According to AM05, cubic AsB ((110)-plane biaxial strain: +2.4%, cell clamped out of plane) has an E_strain of 17.09 meV per atom and a ⟨σ_∥⟩ (tension positive) of 8.027 GPa.

At the PBEsol level, Al₂As₂InN (I-4m2) shows a compression modulus of 85 GPa.

According to PET-OMAD-S (machine-learned potential), cubic Mg₂Sn (pressure: 0.5 GPa) has a longitudinal wave velocity of the polycrystalline aggregate of 4.520 km s⁻¹, a polycrystalline transverse sound velocity of 2.452 km s⁻¹ and a Debye temperature from elastic constants of 277.7 K. In experiments on Mg2Sn (Fm-3m) at ambient pressure, the Debye temperature is 340 K (from elastic constants, from measured elastic constants).

According to PBEsol, Nowotny–Juza LiNZn has a V/N of 9.6 Å³/atom. Experimentally, it has a volume of 9.67 Å³/atom (diffraction).

At the PBEsol level, Li₂N₂Zr (P-3m1) shows a unit cell dimension a of 3.258 Å, a unit-cell edge length c of 5.420 Å, a mass per unit volume of 4.436 g/cm^3, an average distance from each atom to its closest neighbor of 2.104 Å, a shortest bond length from N to its first coordination sphere of 2.072 Å and a d_max from N to its first coordination shell of 2.234 Å. In the lab, it shows a = 3.285, c = 5.461 Å (powder diffraction).

At the vdW-DF-cx level, O₆PbSb₂ (P-31m) (pressure: 3 GPa) shows a computed band gap E_g of 1.63 eV. When O6PbSb2 (P-31m) is measured, the optical gap is 3.54 eV (taking the edge as indirect, at an unstated temperature, by diffuse reflectance, on a powder).

According to PBEsol, BCaNNi (P4/nmm) (keeping the LaNiBN lattice) has a computed band gap E_g of 0.00 eV.

According to r2SCAN, L12 Pt₃Sc (Pm-3m) has a V/N of 15.7 Å³/atom. In experiments on it, the volume is 15.50 Å³/atom (diffraction).